DFT results

Q: What does r2SCAN meta-GGA give for YFeO3 (space group Imma)?
A: The volume is 11.4 Å3/atom.
Experiment gives YFeO3 (Pnma) a volume of 11.19 Å³/atom (diffraction).

Task: estimate the PET-OMat-S (machine-learned potential) result for intermetallic CuLi$_{8}$ (space group I4/mmm).
Answer: volume 17.5 Å3/atom

Q: What does r2SCAN meta-GGA give for barium strontium platinum telluride (BaSr$_{3}$Pt$_{4}$Te$_{4}$) (space group C2/m) (-1% [010] uniaxial strain)?
A: The volume is 27.2 Å3/atom.

Q: What does DFT (PBEsol) give for sodium lithium molybdenum oxide (NaLi$_{2}$MoO$_{4}$) (space group I$\bar{4}$)?
A: The volume is 12.4 Å3/atom.